Crystal & Space group & System & Method & Remark & Result & measured \\
\hline
Co$_2$BaSi$_2$ & I4/mmm, #139 & - & TM & - & density of states within about 0.2 eV of the Fermi energy 0.344 states/eV per atom & - \\
ZnMoS4 & P2/c & - & optB88-vdW & - & enthalpy of formation -0.6 eV per atom & - \\
Tl$_2$SiSe$_3$ & P$\bar{1}$, #2 & ε$_{biax}$ = -2.4% in the (001) plane & HSE & - & lattice constant a 6.947 Å; b 6.932 Å; lattice parameter c 8.967 Å; ρ$_{calc}$ 6.141 g cm⁻³; mean NN distance 2.549 Å; shortest Si–X distance (X in the first shell) 2.234 Å & Tl2SiSe3 (P-1): a = 6.875, b = 6.866, c = 8.731 Å (X-ray diffraction, on the paper's own axes); unstrained Tl2SiSe3 (triclinic, P-1): density = 6.49 g/cm³ (X-ray density) \\
InCdLiSe$_3$ & Cm, #8 & ε$_{biax}$ = +2.4% in the (001) plane & DFT-LDA & - & calculated minimum vertical band gap 0.944 eV & - \\
Ti$_2$VSiC$_4$ & P3m1, #156 & keeping the WTi$_2$SiC$_4$ lattice & r²SCAN & - & calculated E$_{gap}$ 0.0 eV & - \\
CrV$_7$ & I4/mmm, #139 & ε$_{biax}$ = -1.5% in the (001) plane & HSE & - & density of states within about 0.2 eV of the Fermi energy 1.160 states/eV per atom; strain energy per atom 5.458 meV atom⁻¹; average in-plane stress (tensile positive) -4.050 GPa & - \\
Li$_4$NI & P4/nmm, #129 & - & LAK & doubtful: it includes the strain energy of another functional's geometry & enthalpy of formation -0.5 eV per atom & - \\
InCdPS & R3m, #160 & - & GW (G0W0@r2SCAN) & - & calculated E$_{gap}$ 1.6 eV & - \\